Formula	Space group	System	Method	Remark	Result	measured
InGa2Al3As6	P3m1	+1.6% uniaxial strain along [11-20]	HSE06	-	calculated lowest direct bandgap 1.264 eV; hole effective mass (harmonic mean over directions) 0.270 m0; energy relative to the unstrained structure 1.355 meV per atom; σ (uniaxial, tension positive) 1.528 GPa	-
tetragonal GaIn2PSb2	I-4m2	-	PBEsol	-	incompressibility 52 GPa	-
tetragonal AgFe8	I4/mmm	-	r2SCAN	-	magnetization M 2.47 μB per atom	-
tetragonal Cu8Li	I4/mmm	-	LDA	doubtful: it includes the strain energy of another functional's geometry	formation enthalpy 0.00 eV/atom	-
tetragonal BiCu2LaO2Se2	P4mm	-	r2SCAN+SOC	-	hole effective mass (harmonic mean over directions) 0.973 m0	-
Pt3CuGe6	R-3m	+3% uniaxial strain along [0001]	r2SCAN	-	electronic density of states near the Fermi level (within about 0.2 eV) 0.329 states/eV per atom; energy relative to the unstrained structure 7.586 meV per atom; σ (uniaxial, tension positive) 4.498 GPa	-
Ag3Rh3Ir6Al4	Cm	-	PBEsol	-	electronic density of states near the Fermi level (within about 0.4 eV) 0.860 states/eV per atom	-
monoclinic In8Al2P8BiSb	Pm	-	r2SCAN+rVV10	doubtful: it includes the strain energy of another functional's geometry	formation enthalpy -0.30 eV/atom	-
orthorhombic Sn2VTi5O2	Amm2	at 9 GPa	PBEsol	-	electronic density of states near the Fermi level (within about 0.2 eV) 0.670 states/eV per atom	-
Mg2ZnSe2Te	Cmc21	-	PBE0	-	calculated lowest direct bandgap 3.740 eV	-
NbGaF3	Pm-3m	-	r2SCAN	-	electronic density of states near the Fermi level (within about 0.2 eV) 1.271 states/eV per atom	-
triclinic FeCuBr2I2	P1	+2% (001) biaxial strain, out-of-plane dimension fixed	PBEsol	-	magnetization M 0.00 μB per atom	-
tetragonal TlAgNaPO4	I-4	keeping the KNaTlPO4 lattice	DSH	-	calculated E_g 5.32 eV	-
tetragonal InNiMg5	P4/mmm	biaxial ε_∥ = +0.75%, (001) plane	r2SCAN	-	calculated E_g 0.00 eV	-
rhombohedral Al3Ga5As8	R3m	R3m-type order, 38% pairs of dissimilar atoms	WC	doubtful: it includes the strain energy of another functional's geometry	formation enthalpy -0.38 eV/atom	-
Ta2VO6	P42/mnm	-	PET-OMat-S (machine-learned potential)	not the ground state	volume per atom 12.0 Å3/atom	volume 11.05 Å³/atom (diffraction)
monoclinic NbHf2ScC4	P2/m	-	HSE06	doubtful: it includes the strain energy of another functional's geometry	formation enthalpy -0.91 eV/atom	-
rhombohedral Lu8O8H7F	R3m	at 20 GPa	HSE06	-	calculated lowest direct bandgap 4.375 eV; hole effective mass (harmonic mean over directions) 1.119 m0	-
Cs2O	R-3m	-	rev-vdW-DF2	-	formation enthalpy -1.18 eV/atom	Cs2O (hexagonal, R-3m): formation enthalpy -346 kJ/mol, or -1.195 eV/atom (298 K)
HfPo	P63/mmc	-	r2SCAN+SOC	-	⟨v_F⟩ 2.264 10⁵ m/s	-
inverse perovskite InSc3N	-	+1.5% uniaxial strain parallel to [001]	mBEEF	-	reflectance R at λ = 589 nm 46.08 %; n at 589 nm 3.775; extinction coefficient at 589 nm 2.281; n at 193 nm 1.118; extinction coefficient at 193 nm 2.047	-
tetragonal SrPO3	I4/mmm	-	r2SCAN	-	median energy of optical excitations 7.358 eV	-
tetragonal Al2MnV	P4/mmm	-	r2SCAN	-	electronic density of states near the Fermi level (within about 0.2 eV) 0.531 states/eV per atom; spin polarisation of the electronic states near the Fermi level -24.33 %; maximum local spin moment 3.163 Bohr magnetons	-
NbVMo4	P21/m	+1.2% biaxial strain in the (001) plane	PBEsol	-	volume per atom 15.4 Å3/atom	-
K2AgAuS2	Ama2	-	PBEsol	-	incompressibility 38 GPa	-
monoclinic MoLi2Na2O4	C2/m	-	optB88-vdW	-	magnetization M 0.22 μB per atom	-
cubic AlPtCoZr	F-43m	-	r2SCAN	-	magnetization M 0.49 μB per atom	-
orthorhombic IrCoRhV	Pmmm	biaxial ε_∥ = +1.6%, (001) plane	r2SCAN	-	distance from Co to its farthest first-shell neighbor 2.658 Å; ε_⊥ (normal to the (001) plane) -1.320 %	-
rhombohedral LaFCl2	R3m	+1.5% uniaxial strain parallel to [1-100]	B3LYP	-	calculated lowest direct bandgap 6.472 eV	-
tetragonal Zn8Mg	I4/mmm	-	PET-OMAD-S (machine-learned potential)	-	incompressibility 85 GPa	-
orthorhombic CoMnV6	Cmmm	at 2.5 GPa	PBEsol	-	calculated E_g 0.00 eV	-
tetragonal LaNaRb2F6	I4/m	-	LDA	-	CBM effective mass 0.51 m0	-